{"formula": "L10 NiPt", "case": "spins alternating (001) planes", "xc": "DFT-PBEsol", "remark": "doubtful", "DOS within ~0.4 eV of EF [states/eV per atom]": 1.725}
{"formula": "Ni", "sg": "Im-3m", "xc": "CHGNet 0.3.0 (machine-learned potential)", "cell volume per atom [Å³/atom]": 11, "lab value": "Ni (Fm-3m): volume = 10.94 Å³/atom (diffraction)"}
{"formula": "In2O3", "sg": "No. 62", "xc": "LDA (VWN)", "remark": "doubtful: the gap is so narrow that the bands may be crossed or inverted", "theoretical minimum direct band gap [eV]": 0.104, "lab value": "In2O3 (Ia-3): band gap = 2.6 eV"}
{"formula": "α-SnO", "case": "+1.2% biaxial strain in the (001) plane", "xc": "optB88-vdW", "E_strained − E_unstrained [meV per atom]": 2.337, "average in-plane stress (σxx + σyy)/2 (tensile > 0) [GPa]": 1.651}
{"formula": "GeZrN2", "sg": "P-6m2", "xc": "DFT-PBEsol", "density [g/cm³]": 6.412, "average nearest-neighbor distance [Å]": 2.279, "cell length a [Å]": 3.147, "unit cell dimension c [Å]": 5.793, "avg. NN distance at the Ge site (6 neighbors) [Å]": 2.421}
{"formula": "Ti3Co3GeSi2", "sg": "P-62m", "xc": "DFT-PBEsol", "remark": "doubtful: it includes the strain energy of another functional's geometry", "formation energy [eV/atom]": -0.8}
{"formula": "GeZrO3", "sg": "Amm2", "xc": "DFT-PBEsol", "theoretical electronic band gap [eV]": 2.4}
{"formula": "ordered Hf0.5Zr0.5O2", "sg": "No. 4", "case": "+0.8% biaxial strain in the (100) plane", "xc": "DFT-PBE", "cell length a [Å]": 5.135, "b [Å]": 5.260, "unit cell dimension c [Å]": 5.394, "density [g/cm³]": 7.717, "average nearest-neighbor distance [Å]": 2.092, "shortest Hf nearest-neighbour distance [Å]": 2.048}
{"formula": "SnO2", "sg": "No. 180", "xc": "DFT-PBE", "remark": "without LO-TO splitting", "top zone-centre optical mode [cm^-1]": 857, "lab value": "SnO2 (rutile, P42/mnm): highest zone-centre phonon = 776 cm⁻¹ (single crystal, B2g, Raman)"}
{"formula": "gamma-Co2SiO4", "case": "+1% biaxial strain in the (001) plane", "xc": "BLYP", "DOS within ~0.4 eV of EF [states/eV per atom]": 0.593, "degree of spin polarisation around EF [%]": -99.43, "maximum local spin moment [μ_B]": 2.535, "lab value": "unstrained Co2SiO4 (Pnma): ordered moment = 3.35 μB (single crystal, for Co, Co2 site (4c), neutron diffraction)"}
{"formula": "Co2GaSn", "sg": "P4/mmm", "case": "at 3 GPa", "xc": "DFT-PBEsol", "mean Fermi speed [10⁵ m/s]": 4.390, "maximum local spin moment [μ_B]": 0.709}
{"formula": "TiGeO4", "sg": "No. 216", "xc": "BLYP", "lowest optical phonon frequency at Γ (imaginary shown as negative) [cm^-1]": -78.98}
{"formula": "6H-SiC", "sg": "No. 186", "case": "started as P63mc", "xc": "GW (G₀W₀@PBE)", "theoretical electronic band gap [eV]": 2.9, "lab value": "band gap = 2.9 eV (6H, 298 K)"}
{"formula": "IrCo2Si6", "sg": "No. 71", "xc": "DFT-PBE", "formation energy [eV/atom]": -0.5}
{"formula": "Nb2WMoSe8", "sg": "No. 25", "case": "+1% biaxial strain in the (010) plane", "xc": "r²SCAN+D3(BJ)", "cell volume per atom [Å³/atom]": 22}
{"formula": "Mg3Li2Au", "sg": "No. 164", "case": "+1.5% biaxial strain in the (10-10) plane", "xc": "PET-OMat-S (machine-learned potential)", "E_strained − E_unstrained [meV per atom]": 2.012, "average in-plane stress (σxx + σyy)/2 (tensile > 0) [GPa]": 1.161}
{"formula": "HfWSi4", "sg": "No. 12", "xc": "DFT-PBE", "DOS within ~0.2 eV of EF [states/eV per atom]": 0.289}
{"formula": "RuCoNi2Si8", "sg": "P2/m", "case": "+2.4% biaxial strain in the (001) plane", "xc": "DFT-PBE", "DOS within ~0.4 eV of EF [states/eV per atom]": 0.309, "E_strained − E_unstrained [meV per atom]": 11.71, "average in-plane stress (σxx + σyy)/2 (tensile > 0) [GPa]": 5.632}
{"formula": "BaLaV2O6", "sg": "No. 123", "xc": "PBE+U", "formation energy [eV/atom]": -3.1}
{"formula": "CdTe", "case": "-3% biaxial strain in the (001) plane", "xc": "SevenNet-0 (machine-learned potential)", "cell volume per atom [Å³/atom]": 36, "lab value": "unstrained CdTe (F-43m): volume = 34.01 Å³/atom (diffraction)"}
{"formula": "PtS2", "sg": "No. 164", "case": "+2% biaxial strain in the (0001) plane, other dimensions held", "xc": "PBE+D3(BJ)", "remark": "doubtful: the gap is so narrow that the bands may be crossed or inverted", "theoretical electronic band gap [eV]": 0.0, "lab value": "unstrained PtS2 (P-3m1): band gap = 0.95 eV (layer-type structure)"}
{"formula": "FeCoPd", "sg": "No. 156", "xc": "MACE-MPA-0 (machine-learned potential)", "lowest optical phonon frequency at Γ (imaginary shown as negative) [cm^-1]": 90.06}
{"formula": "ZrPtGe2Si2", "sg": "No. 5", "xc": "r²SCAN+rVV10", "cell volume per atom [Å³/atom]": 16}
{"formula": "CsInO2", "sg": "No. 194", "case": "at 4 GPa", "xc": "DFT-PBEsol", "electron band mass [m_e]": 0.29}
{"formula": "SbGaNP", "sg": "No. 6", "case": "+1.5% uniaxial strain along [001]", "xc": "PBE+D3(BJ)", "theoretical electronic band gap [eV]": 0.0}
{"formula": "ordered Ta0.25Nb0.75C", "sg": "No. 25", "xc": "DFT-PBE", "cell volume per atom [Å³/atom]": 13}
{"formula": "ordered Sn0.25Si0.75", "sg": "No. 115", "xc": "DFT-PBE", "remark": "without LO-TO splitting", "top zone-centre optical mode [cm^-1]": 442}
{"formula": "RhCo", "sg": "No. 166", "case": "at 12 GPa", "xc": "DFT-PBEsol", "ΔV/V0 [%]": -4.815}
{"formula": "HfCoNiSi2", "sg": "No. 119", "case": "+2.4% biaxial strain in the (001) plane", "xc": "DFT-PBEsol", "cell length a [Å]": 3.779, "unit cell dimension c [Å]": 9.438, "density [g/cm³]": 8.679, "average nearest-neighbor distance [Å]": 2.377, "shortest Co nearest-neighbour distance [Å]": 2.244, "longest Co bond length in the first coordination shell [Å]": 2.244}
{"formula": "In2Ga5As7", "sg": "No. 1", "case": "+2.4% biaxial strain in the (100) plane", "xc": "DFT-PBE", "remark": "doubtful: it relaxed to a cell whose proportions differ from the given one's by over 8%", "cell volume per atom [Å³/atom]": 26}
{"formula": "WSiC2", "sg": "No. 115", "xc": "DFT-PBE", "remark": "doubtful: it includes the strain energy of another functional's geometry", "formation energy [eV/atom]": 0.4}
{"formula": "ordered Ta0.5Nb0.5N", "sg": "No. 156", "xc": "LAK", "theoretical electronic band gap [eV]": 0.0}